First-principles data

Cd2ZnSe3 in P3m1 by LDA (VWN) -> calculated band gap 0.40 eV [experiment: Cd2ZnSe3 (alloy, P63mc): band gap 1.99 eV (295 K, photoluminescence)]